Simulation summary

When GaAl2N3 in P3m1 (+4.5% shear strain between [11-20] and [1-100]) is calculated with GW (G0W0 from LDA), the theoretical electronic band gap is 4.16 eV. In experiments on GaAl2N3 (alloy, P63mc), the band gap is 4.87 eV (film, optical transmittance and reflectance).
We ran GGA-PBEsol on HfMoNi in Imma (-1.5% biaxial strain in (001), no Poisson relaxation) and found that its electronic density of states near the Fermi level (within about 0.2 eV) is 1.012 states/eV per atom, its elastic strain energy is 10.32 meV atom⁻¹ and its mean biaxial stress (tension positive) is -7.329 GPa.
When Nb2S2TeSe in R3m ((0001) biaxial strain, ε = -0.75%) is calculated with PBE+D3(BJ) (remark: doubtful), the elastic strain energy is 1.937 meV atom⁻¹.
When Cd3S2Se in P3m1 is calculated with Stillinger-Weber (force field), the volume per atom is 25.8 Å^3/atom.
We ran GGA-PBEsol on TiCuAl2 in P4/mmm and found that its density ρ is 4.798 g/cm^3, its mean nearest-neighbour distance is 2.705 Å, its a-axis lattice constant is 3.914 Å, its lattice parameter c is 3.736 Å and its avg. NN distance at the Cu site (12 neighbors) is 2.726 Å.
We ran GGA-PBE on Ti4GeSi7 in C2 (-1.2% uniaxial strain along [001]) and found that its longest Ge bond length in the first coordination shell is 2.820 Å and its average Poisson strain is 0.219 %.
We ran r2SCAN+D3(BJ) on W4S3Se4Te in P3m1 (at 1.5 GPa) and found that its a-axis lattice constant is 3.259 Å, its lattice parameter c is 25.43 Å, its density ρ is 9.051 g/cm^3, its mean nearest-neighbour distance is 2.492 Å, its shortest Se–neighbor distance in the first coordination shell is 2.513 Å and its longest Se bond length in the first coordination shell is 2.527 Å.
We ran GGA-PBEsol on HfSi2C3 in I-4m2 (remark: doubtful: the gap is so narrow that the bands may be inverted) and found that its average electron effective mass is 0.28 m_e.